Computed values

MS2 run on BaO3Ti [Pm, monoclinic], neutral native O interstitial, under -1% of biaxial strain in the (001) plane, 30-atom cell finished: calculated width of the largest electronic gap close to EF = 2.171 eV, calculated highest occupied to lowest unoccupied eigenvalue gap = 2.171 eV; vs expt.: BaO3Ti (perovskite): band gap = 3.2 eV (approximate, undoped)
DFT (PBEsol) run on YSc2InN4 [I4/mmm], (100) surface, 4.6 Å film finished: nearest-neighbor distance averaged over all atoms = 2.180 Å, separation of the film's two opposite outermost atomic planes = 2.769 Å, shortest interatomic contact = 2.076 Å
PBE0@PBE run on BiBr2Cl2Li [Cmmm, orthorhombic], two-dimensional structure, 5 layers finished: VBM depth below vacuum = 7.7 eV
DFT (PBEsol) run on Sr2HfSnO6 [I4/m] (remark: doubtful) finished: mh* (harmonic average over directions) = 2.078 m0
DFT (PBEsol) run on GaAlS3 [C2/m], (010) surface, 7.2 Å film finished: VBM depth below vacuum = 5.3 eV
DFT (PBEsol) run on Ge3Si [P3m1] finished: cell parameter a = 3.959 Å, unit cell dimension c = 6.530 Å
RPBE run on NiAl, (110) film, about 10 Å thick, with In for the outermost Al finished: workfunction = 3.6 eV
B3LYP run on orthorhombic LiMgN finished: calculated width of the largest electronic gap close to EF = 4.184 eV, calculated highest occupied to lowest unoccupied eigenvalue gap = 4.184 eV; vs expt.: LiMgN (alloy, Fm-3m): band gap = 3.2 eV (photoacoustic spectroscopy)
RPBE+D3+U run on Cl2Zn [R-3m, rhombohedral], two-dimensional structure, 2 layers finished: VBM depth below vacuum = 7.9 eV
DFT (PBE) run on iridarsenite (As2Ir) [P21/c, monoclinic], (001) surface plane, 5.7 Å film (remark: doubtful: the gap is so narrow that the bands may be crossed or inverted) finished: calculated Eg (direct) = 0.240 eV
PW91 run on BiO6Sc3 [R3, rhombohedral], neutral Sc vacancy (site 2 of 3), 40-atom cell finished: net spin magnetisation per cell = 0.994 μ_B, highest spin magnetic moment among all atomic sites = 0.167 μ_B
HSE06@PBE run on InGaSeTe [R3m], sheet, 1 layer (remark: doubtful) finished: CBM depth below vacuum = 4.2 eV